Computed values

Pb3Ti2O5F4 in I4/mmm, at 8 GPa / DFT-r2SCAN / theoretical min. direct gap: 2.389 eV
Rb2SiSb2 in Ibam / BEEF-vdW / E_form: -0.31 eV atom⁻¹
In4MgS3 in P2/c / DFT-r2SCAN / E_form: -0.40 eV atom⁻¹
baddeleyite-type TaNO, at p = 10 GPa / DFT-HSE06 / theoretical min. direct gap: 3.352 eV; vs expt.: TaNO (P21/c) at ambient pressure: smallest direct gap = 2.67 eV (powder, optical)
Mg7Se6Te in R3m / DFT-r2SCAN / E_form: -1.40 eV atom⁻¹
CaIn2GeO6 in R-3, ordered R-3 structure with 20% unlike-atom pairs / MACE-MPA-0 (machine-learned potential) / volume per atom: 12.1 Å^3/atom
Mg2CdZnO4 in Pm, +1.6% uniaxial strain along [100], other dimensions held / DFT-PBEsol / theoretical min. direct gap: 1.360 eV
Ge2SnCl7F in Cm / HLE17 / theoretical energy gap: 2.15 eV
Ta5VIrSb in Pmm2 / r²SCAN+rVV10 / volume per atom: 17.0 Å^3/atom
PdS2I6 in P-1 / DFT (LDA) / theoretical energy gap: 0.48 eV
CoNi3SiGe in P3m1 / DFT-PBEsol / average DOS within approximately ±0.2 eV of the Fermi level: 0.577 states/eV per atom
SnHgZn2S4 in I-42m / DFT-PBEsol (remark: doubtful) / me*: 0.60 m_e
WMn2Al in P4/mmm, fixed WMn2In cell / DFT-PBEsol / average DOS within approximately ±0.2 eV of the Fermi level: 0.979 states/eV per atom / mean Fermi speed: 1.855 10⁵ m/s / spin polarization near EF: -74.19 % / maximum site-projected spin moment: 0.517 μ_B / magneto-crystalline anisotropy energy per atom (positive values indicate an easy axis): -0.126 meV per atom / magnetocrystalline anisotropy energy per unit volume (positive values favor an easy axis): -1.443 MJ/m³
ZrPd3Ge2Si2 in Pm / DFT (LDA) / average DOS within approximately ±0.2 eV of the Fermi level: 0.370 states/eV per atom
BiSO in I4/mmm / SevenNet-0 (machine-learned potential) / B0: 85 GPa
Zr4GaSiC2 in P-6m2 / SevenNet-l3i5 (machine-learned potential) / Hill shear modulus: 71.13 GPa / polycrystalline Young's modulus (Hill): 182.0 GPa / single-crystal elastic constant C11: 225.7 GPa / single-crystal elastic constant C12: 93.00 GPa / single-crystal elastic constant C13: 98.46 GPa / single-crystal elastic constant C33: 206.2 GPa
Fe2AlSi in P4/mmm / DFT-HSE06 / volume per atom: 10.6 Å^3/atom
Ta3B2 in P4/mbm, [100] axis strained uniaxially by +0.5% / DFT-PBEsol / average DOS within approximately ±0.2 eV of the Fermi level: 0.266 states/eV per atom / elastic strain energy: 0.404 meV per atom / longitudinal stress in uniaxial tension (+) or compression (−): 2.459 GPa
InAl7N2P6 in Pmm2, [010] axis strained uniaxially by -1.2% / GFN1-xTB (tight binding) / elastic strain energy: 0.783 meV per atom / longitudinal stress in uniaxial tension (+) or compression (−): -1.068 GPa
Sn7Ga2O6 in C2/m / PET-OMat-S (machine-learned potential) / B0: 48 GPa
GeSi2 in P-3m1 / r²SCANh / theoretical energy gap: 0.83 eV
Zr2Ti2CN3 in R3m, [0001] axis strained uniaxially by +2.4% / WC / average DOS within approximately ±0.2 eV of the Fermi level: 0.350 states/eV per atom
TaPt3 in Pm-3m, biaxially strained by -2% in the (110) plane / WC / volume per atom: 15.4 Å^3/atom; vs expt.: unstrained TaPt3 (Pmmn): volume = 15.39 Å³/atom (diffraction)
Li4UO5 in I4/m, biaxially strained by +2.25% in the (001) plane / N12 / elastic strain energy: 3.560 meV per atom / mean in-plane normal stress in the tension-positive convention: 2.928 GPa